## L12 MnNi$_{3}$
r²SCAN results
atomic volume: 11.2 Å^3/atom
observed: volume 11.60 Å³/atom (diffraction)

## ZrNi2Sn [Fm-3m]
BEEF-vdW results
atomic volume: 15.9 Å^3/atom
observed: volume 15.38 Å³/atom (diffraction)

## TaMoSi [#62]
r²SCAN results
atomic volume: 15.4 Å^3/atom

## Mn12Si3Ge [Pm-3m]
MACE-MPA-0 (machine-learned potential) results
atomic volume: 11.1 Å^3/atom

## Al$_{2}$BNAsP [#8]
HSE06 results
atomic volume: 14.5 Å^3/atom

## CuZnAs [F-43m]
r²SCAN+rVV10 results
atomic volume: 15.7 Å^3/atom

## Ru$_{3}$CuAl$_{8}$ [#71]
MACE-MPA-0 (machine-learned potential) results
atomic volume: 13.9 Å^3/atom

## ordered GaSb$_{0.5}$As$_{0.5}$ [#65]
HSE06 results
remark: doubtful: two programs disagree under PBEsol
atomic volume: 27.3 Å^3/atom

## Ag2SiSe3 [Cm]
r²SCAN+D3(BJ) results
atomic volume: 24.1 Å^3/atom

## tetra-auricupride (AuCu)
EAM (force field) results
remark: doubtful: it relaxed to a cell whose proportions differ from the given one's by over 8%
atomic volume: 14.1 Å^3/atom
observed: volume 14.39 Å³/atom (diffraction)

## FeCoNiAu$_{3}$ [#6]
r²SCAN results
atomic volume: 14.5 Å^3/atom

## Rh2Co3 [R-3m]
PBEsol results
atomic volume: 11.9 Å^3/atom

## Ti$_{3}$NiAg$_{2}$Al$_{15}$ [#8]
MACE-MPA-0 (machine-learned potential) results
atomic volume: 16.2 Å^3/atom

## Cd$_{4}$SnSTe$_{2}$Se$_{2}$ [#12]
r²SCAN results
atomic volume: 25.4 Å^3/atom

## WRu$_{3}$ [#139]
MACE-MPA-0 (machine-learned potential) results
atomic volume: 14.6 Å^3/atom

## Sc$_{4}$CNS$_{2}$ [#10]
HSE06 results
atomic volume: 14.6 Å^3/atom